First-principles data

Formula, Symmetry, System, Method, Result, experiment
γ-TaNO, -, -, DFT (PBEsol), volume 13 Å³/atom, volume 13.51 Å³/atom (diffraction)
SnPbPCl, P2/m, -, PET-OMAD-S (machine-learned potential), bulk modulus 46 GPa, -
BiSbN2F2, C2/c, -, DFT-LDA, mean electron effective mass 0.83 m_e, -
B2 RuAl, Pm-3m, "neutral Al vacancy, 32-atom cell", DFT (r2SCAN), density of states within about 0.4 eV of the Fermi level 0.787 states/eV per atom, -